compound & symmetry & case & functional & remark & calculated band-gap energy [eV] & experimental value \\
\hline
O3SnSr & No. 127 & -1.5% biaxial strain parallel to (001) & HSE06@PBE & - & 3.12 & unstrained O3SnSr (orthorhombic perovskite, Pnma): band gap = 4.27 eV (indirect) \\
SiGe & P-6m2 & - & HSE06@PBE & - & 0.62 & Si0.5Ge0.5 (alloy, amorphous): optical gap = 1.45 eV (film, hydrogenated a-Si,Ge:H, about 50 at.% Ge, glow discharge, Tauc plot) \\
Ni3Sn-type InTi3 & - & - & revPBE & - & 0.00 & - \\
AsBiCd2Se6 & No. 157 & - & GGA-PBE & - & 0.00 & - \\
MoSSe & P-6m2 & +3.6% biaxial strain in the (0001) plane, other dimensions held & GGA-PBEsol & doubtful: the gap is so narrow that the bands may be crossed or inverted & 0.06 & MoSSe (Janus 1H monolayer, P3m1): optical gap = 1.75 eV (monolayer, 77 K, photoluminescence) \\
RuNiPtAl2 & I4mm & - & r²SCAN & - & 0.00 & - \\
AlGa2N3 & No. 156 & P = 6 GPa & GGA-PBE & - & 2.39 & AlGa2N3 (alloy, P63mc): band gap = 4.09 eV (film, photoluminescence peak) \\
SeSn & No. 63 & -0.5% strain applied along the [100] axis & optB88-vdW & - & 0.42 & unstrained SeSn (α, Pnma): band gap = 0.86 eV \\
HfSi2N4 & P21/m & - & PBE0@PBE & - & 4.30 & - \\
MgO4Y2 & No. 139 & fixed MgLa2O4 cell & HSE & - & 4.13 & - \\
Ba3Bi2O6 & No. 139 & fixed Ba3In2O6 cell & HSEsol & - & 1.20 & - \\
HfO8Si3 & No. 12 & - & GGA-PBE & - & 3.51 & - \\
HfMg2O6Ti & No. 123 & - & PBEsol+U & - & 0.72 & - \\
Ge6Si5Sn & No. 5 & +3% strain along the [010] axis, no transverse cell relaxation & HSE06@PBE & - & 0.88 & - \\
CaZrO2Se & P4/mmm & - & HSE & - & 3.31 & - \\
PbSbS2Br & C2/m & -1% uniaxial strain along [100] & HSE06@PBE & - & 1.80 & - \\
InGaSbAs & P3m1 & - & HSE & - & 0.00 & - \\
AlGaInSb3 & No. 44 & +2% biaxial strain parallel to (100) & PBE+D3 & - & 0.00 & - \\
hexagonal LaBr3 & P63/m & - & HSE & - & 4.57 & band gap = 5.9 eV \\
AuScSe2 & No. 156 & fixed AuInSe2 cell & r²SCAN & - & 0.40 & - \\
GaInN2 & No. 115 & +3% strain applied along the [110] axis & GGA-PBE & - & 0.24 & In0.5Ga0.5N (alloy, wurtzite, P63mc): band gap = 1.75 eV (film, 295 K, optical absorption) \\
Ge2Ru & No. 64 & -2% biaxial strain parallel to (001) & BLYP & - & 0.00 & - \\
GaN2Sc & No. 123 & -0.8% strain applied along the [100] axis & GGA-PBEsol & - & 0.00 & - \\
Li2MnSn & No. 225 & - & GGA-PBE & - & 0.00 & - \\